Simulation summary

When CuTe (orthorhombic, Pmmn) is measured, the density is 7.09 g/cm³ (298 K). Within r2SCAN+D4, trigonal CuTe (space group P-3m1) is found to have a ρ of 6.73 g/cm^3, a signed distance to the hull of all other phases (positive above) of 16 meV atom⁻¹ and a D(E_F) of 0.53 per eV per atom.

hexagonal CaAl3 (space group P6_3/mmc) was studied in r2SCAN+rVV10, where its total magnetic moment per atom equals 0.0 Bohr magnetons per atom.

Within HSEsol, monoclinic Ba16InAl7TaSb7S40 (space group Cm) is found to have an atomic volume of 27 Å³ per atom.

In experiments on NbFeSb (F-43m), the band gap is 0.41 eV (room-temperature FTIR reflectance). NbFeSb half-Heusler was studied in DFT-HSE06, where its calculated minimum vertical gap between the valence and conduction bands equals 2.12 eV and its calculated band gap including spin-orbit coupling equals 1.25 eV.

monoclinic AsSe2 (space group C2/m) was studied in DFT-HSE06, where its calculated bandgap energy equals 1.1 eV.

Within r2SCAN+rVV10, rhombohedral SnGe5As2 (space group R3m) is found to have a total magnetic moment per atom of 0.0 Bohr magnetons per atom.

triclinic Cu16CdGa15Se16S15At (space group P1) was studied in r2SCANh, where its atomic volume equals 21 Å³ per atom.

monoclinic CaCo2Te3O8Cl2 (space group P2_1/c) was studied in r2SCAN+U+rVV10, where its ρ equals 4.65 g/cm^3 and its signed distance to the hull of all other phases (positive above) equals -14 meV atom⁻¹.

trigonal Ge3SiO8 (space group P3_221) was studied in DFT-r2SCAN, where its total magnetic moment per atom equals 0.0 Bohr magnetons per atom.

cubic CdB6O10 (space group P2_13) was studied in DFT-r2SCAN, where its bulk elastic modulus equals 97 GPa.

Within DFT-r2SCAN, the tetragonal ZrPt12 (112) surface (space group I4/mmm) (remark: perhaps lowered by a distortion) is found to have an E_surf of 1.2 J m-2.

When GaTaO4 (P2/c) is measured, the band gap is 4.61 eV (powder, diffuse reflectance). tetragonal GaTaO4 (space group I4_1md) was studied in DFT-HSE06, where its calculated bandgap energy equals 4.0 eV.

the cubic Ni7Pt (111) surface (space group Fm-3m) was studied in DFT-r2SCAN, where its E_ad (intact N2, r2SCAN) equals -0.51 eV.

tetragonal Cu29Se4 (space group P4mm) was studied in r2SCAN+rVV10, where its atomic volume equals 13 Å³ per atom.

tetragonal TaPt5Si (space group P4/mmm) was studied in DFT-r2SCAN, where its atomic volume equals 16 Å³ per atom.

Within the study of a defect in HSE06 (on r2SCAN's structures), Al replacing Ti (Al_Ti) in orthorhombic NdAgTi2O6 (space group Pmc2_1) (remark: 4f levels left out) is found to have a donor level below the CBM (HSE06) of 3.52 eV, a HSE06 defect acceptor level above the VBM of 0.54 eV and a HSE06 ionization energy of the deepest defect level, measured from the nearer band edge of 0.54 eV.

monoclinic RbZn3GaS5 (space group C2) was studied in DFT-r2SCAN, where its bulk elastic modulus equals 48 GPa.

Within DFT-r2SCAN, tetragonal Ag4Zn3 (space group I4/mmm) is found to have a bulk elastic modulus of 104 GPa.

hexagonal Ti3Si2 (space group P6_3/mmc) was studied in DFT-r2SCAN (remark: the magnetic order is undecided), where its total magnetic moment per atom equals 0.0 Bohr magnetons per atom.

monoclinic Na2CeO3 (space group C2/c) was studied in DFT-r2SCAN, where its hole self-trapping energy equals 0.54 eV and its single-particle level of the hole polaron measured from the VBM equals 1.37 eV.

Within r2SCAN+rVV10, the (11-22) surface of Na2Te (space group P63/mmc) is found to have an ionisation energy I at the semilocal level of 4.90 eV and an electron affinity χ from a semilocal functional of 2.63 eV.

Within DFT-HSE06, hexagonal K2HfSi3O9 (space group P6_3/m) is found to have a ΔH_f of -3.0 eV atom⁻¹.

Measurements on Lu3Ga5O12 (Ia-3d) find an optical gap of 5.53 eV (295 K, absorption onset). Lu3Ga5O12 (space group Ia-3d) was studied in DFT-HSE06, where its calculated minimum vertical gap between the valence and conduction bands equals 5.19 eV, its calculated band gap including spin-orbit coupling equals 5.18 eV, its ρ equals 7.81 g/cm^3 and its signed distance to the hull of all other phases (positive above) equals -25 meV atom⁻¹.

Within r2SCAN+rVV10, orthorhombic Na2ThIn2Pb3 (space group Imm2) is found to have a ρ of 8.57 g/cm^3, a cohesive energy (E_coh) of 3.18 eV atom⁻¹ and a D(E_F) of 0.505 per eV per atom.